PBEsol predicts that B3N2As (I-4m2, no. 119) (-0.8% biaxial strain in the (001) plane) has a Voigt–Reuss–Hill shear modulus of 228.1 GPa, a VRH Young's modulus of 532.8 GPa, a C11 of 595.2 GPa, a C12 of 60.81 GPa and a C13 of 138.2 GPa.
PET-OMAD-S (machine-learned potential) predicts that TaSiC2 (P-4m2, no. 115) (remark: without LO-TO splitting) has a highest phonon wavenumber at q = 0 (without LO–TO splitting) of 750 cm⁻¹.
PBEsol gives ordered Ga0.75Al0.25P (P3m1, no. 156) a C33 of 185.0 GPa, a C44 of 40.27 GPa, a ν (Hill average) of 0.255, an empirical-model Hv of 7.542 GPa, a polycrystalline longitudinal sound velocity of 6.401 km s⁻¹ and an isotropic aggregate VS of 3.673 km s⁻¹.
PET-OMAD-S (machine-learned potential) predicts that Ga2NAs (P-4m2, no. 115) (remark: without LO-TO splitting) has a highest phonon wavenumber at q = 0 (without LO–TO splitting) of 471 cm⁻¹.
MACE-MPA-0 (machine-learned potential) predicts that ordered Sn0.5Si0.5O2 (I-4, no. 82) has a V/N of 18.6 Å^3/atom.
HSE06@PBE gives antifluorite Na2S (Fm-3m) (+1% biaxial strain in the (001) plane) a computed min. direct gap of 3.425 eV.
HSE06 predicts that zinc-blende ZnTe (+2% uniaxial strain along [111]) has a computed E_gap of 2.15 eV. In experiments on unstrained ZnTe (cubic, F-43m), the band gap is 2.26 eV (300 K).
PET-MAD-S 1.6+D3(BJ) (machine-learned potential) gives rock-salt SrS (+1.2% uniaxial strain along [111]) a lattice thermal conductivity at room temperature, averaged over x, y and z of 13.67 W/(m·K), a κ_lat ⊥ c at room temperature of 13.69 W/(m·K), a lattice thermal conductivity parallel to c (300 K) of 13.64 W/(m·K) and an isotopically pure lattice thermal conductivity κ_pure at room temperature, averaged over x, y and z of 13.78 W/(m·K).
PBEsol predicts that Sc3MgB8 (P6/mmm, no. 191) (remark: doubtful) has a C12 of 54.76 GPa.
PBEsol predicts that cubic CdTe (-2% uniaxial strain along [111]) has a CBM effective mass of 0.06 m_0. In experiments on unstrained CdTe (zincblende, F-43m), the electron mass is 0.11 m_e (300 K).
r2SCAN gives LiAlTe2 (I-42d) a hole effective mass (harmonic mean over directions) of 0.453 m_0.
HSE06@PBE predicts that B3 ZnO (-3% biaxial strain in the (111) plane, other dimensions held) has a computed E_gap of 2.58 eV. Measurements on unstrained ZnO (zinc blende, F-43m) find a band gap of 3.27 eV.
PBEsol predicts that TiSiRu2 (P4/mmm, no. 123) has a V/N of 13.1 Å^3/atom.
PBEsol gives PbSr2 (Pnma, no. 62) (remark: without LO-TO splitting) a highest phonon wavenumber at q = 0 (without LO–TO splitting) of 132 cm⁻¹.
PBEsol predicts that Ta2NbRu3 (P4/mmm) has a K0 of 246 GPa.
PBEsol gives antifluorite Rb2S (Fm-3m, no. 225) (remark: doubtful) a hole effective mass (harmonic mean over directions) of 2.512 m_0.
PBEsol predicts that rock-salt TiC (Fm-3m, no. 225) (-1.5% uniaxial strain along [111]) has a phonon-limited in-plane resistivity ρab at room temperature of 11.99 uOhm cm, a phonon-limited resistivity along the c axis at room temperature of 10.81 uOhm cm, an electron-phonon coupling strength λ of 0.187 and a mean free path le of conduction electrons at room temperature of 23.47 nm. Measurements on unstrained TiC (Fm-3m) find a resistivity of 68 μΩ cm (295 K, handbook value) and a resistivity of 60 μΩ cm (298 K).
PBEsol predicts that hexagonal Na3Sb (P6_3/mmc, no. 194) has a K0 of 21 GPa.
MACE-MPA-0 (machine-learned potential) gives Al2AgTi (P4/mmm, no. 123) a V/N of 15.9 Å^3/atom.
PBEsol gives Ga2BP3 (P3m1) a crystallographic density Dx of 3.924 g/cm^3, a ⟨dNN⟩ of 2.156 Å, a cell length a of 3.631 Å, a cell parameter along the c axis of 9.014 Å and a ⟨dNN⟩ (B site, 4-fold coordination) of 2.123 Å.
PBE predicts that ordered Ga0.5Al0.5N (P3m1, no. 156) has a CBM effective mass of 0.24 m_0.
PBE+D3(BJ) gives rock-salt AgCl (at 2 GPa) a V/N of 20.4 Å^3/atom. Experimentally, AgCl (Fm-3m) at ambient pressure has a volume of 21.33 Å³/atom (diffraction).
PBEsol predicts that YInSc2N4 (Cmmm, no. 65) has a V/N of 12.3 Å^3/atom.
PET-OMAD-S (machine-learned potential) gives CsCl-type MgRh an enthalpy of formation of -0.39 eV/atom.